We ran DFT (r2SCAN) on CoCu5Al4 (C2/m) and found that its mean atomic volume is 13 Å^3/atom.
When Zr4CN3 (P4/mmm) is calculated with DFT (r2SCAN), the mean atomic volume is 12 Å^3/atom.
We ran r²SCAN+rVV10 on In3AlGa2P6 (Cm) and found that its mean atomic volume is 23 Å^3/atom.
We ran rSCAN on CsRb2Ag3As2 (R-3m) and found that its mean atomic volume is 31 Å^3/atom.
When orthorhombic CaTiO3 (Pnma) is calculated with hybrid DFT (HSE06), the mean atomic volume is 11 Å^3/atom. As measured, it has a volume of 11.17 Å³/atom (diffraction).
When Mo2WAl (P4/mmm) is calculated with DFT (r2SCAN), the mean atomic volume is 15 Å^3/atom.
We ran BEEF-vdW on In2NbVO8 (I-4) and found that its mean atomic volume is 12 Å^3/atom.
We ran DFT (PBEsol) on Mn2Co3Al (Cmmm) and found that its mean atomic volume is 11 Å^3/atom.
When PdNiTe (Pnma) is calculated with DFT (r2SCAN), the mean atomic volume is 17 Å^3/atom.
We ran EAM (force field) on Ti3WFe2 (P4/mmm) and found that its mean atomic volume is 15 Å^3/atom.
When La2TeS2 (Fddd) is calculated with PET-OMat-S+D3(BJ) (machine-learned potential), the mean atomic volume is 34 Å^3/atom.
When LaY3Zr4O14 (R-3m) is calculated with DFT (r2SCAN), the mean atomic volume is 13 Å^3/atom.
We ran DFT (r2SCAN) on Ti5TaRu6 (Immm) and found that its mean atomic volume is 15 Å^3/atom.
We ran r²SCAN+D3(BJ) on NbMoS3Se (P1) and found that its mean atomic volume is 19 Å^3/atom.
When B8 AlAs is calculated with DFT (PBEsol), the mean atomic volume is 18 Å^3/atom. In experiments on AlAs (F-43m), the volume is 22.67 Å³/atom (diffraction).
We ran rVV10 on NbW2S3Te3 (Cm) and found that its mean atomic volume is 24 Å^3/atom.
When NdRh2P2 (P4/nmm) is calculated with PET-OMat-S (machine-learned potential), the mean atomic volume is 17 Å^3/atom.
When NaMg2AlSe2S2 (Fmm2) is calculated with vdW-DF2 (remark: doubtful: it relaxed to a cell whose proportions differ from the given one's by over 8%), the mean atomic volume is 26 Å^3/atom.
We ran PET-MAD-S 1.6 (machine-learned potential) on La8AgCu2 (C2/m) and found that its mean atomic volume is 30 Å^3/atom.
When CsCaHClF (Pmmm) is calculated with DFT (r2SCAN), the mean atomic volume is 24 Å^3/atom.
We ran DFT (r2SCAN) on AgAuHg2S2 (P-1) and found that its mean atomic volume is 24 Å^3/atom.
We ran DFT (r2SCAN) on In3Ga2AlP4Sb2 (Cm) and found that its mean atomic volume is 26 Å^3/atom.
When SrCaIrPtSn4 (Amm2) is calculated with DFT (r2SCAN), the mean atomic volume is 24 Å^3/atom.
We ran PET-OMat-S (machine-learned potential) on SmAuBi2 (P4/nmm) and found that its mean atomic volume is 27 Å^3/atom.